[HSEsol] stishovite (SiO2) [#136], (100) surface plane, film 8.4 angstroms in thickness: theoretical smallest direct gap = 6.760 eV; vs experiment: bulk SiO2 (P42/mnm): optical gap = 8.75 eV (single crystal, 290 K, optical absorption threshold)
[PBEsol] ScBiSe [P4/nmm]: lowest optical phonon at the zone centre (negative if imaginary) = 37.12 cm⁻¹
[PET-OMAD-S (machine-learned potential)] Lu-Zn compound LuZn2 [#74]: volume = 18.2 Å³/atom
[PBEsol] Y-Zn-Ga compound YZnGa2 [#123], neutral Zn antisite on the Ga site (Zn_{Ga}), 32-atom simulation cell, with respect to the elemental phases: defect formation energy = 0.46 eV
[SCAN+rVV10] iron chromium sulfide FeCr2S4 [#12], (010) surface plane, film 7.8 angstroms in thickness (remark: doubtful): work function = 5.20 eV
[r²SCAN+SOC] gold indium tin antimonide AuIn2Sn2Sb [#166], (11-20) surface plane, film 5.4 angstroms in thickness (remark: doubtful: it includes the strain energy of another functional's geometry): surface energy = 0.31 J/m2
[HSEsol] Ir3Ni [Pmmm], (110) surface, 6.5 Å film: work function = 5.44 eV
[rMS-RPBEl] 1T''-VTe2, nanosheet, 1-layer slab (remark: doubtful: it includes the strain energy of another functional's geometry): energy of formation = -0.40 eV/atom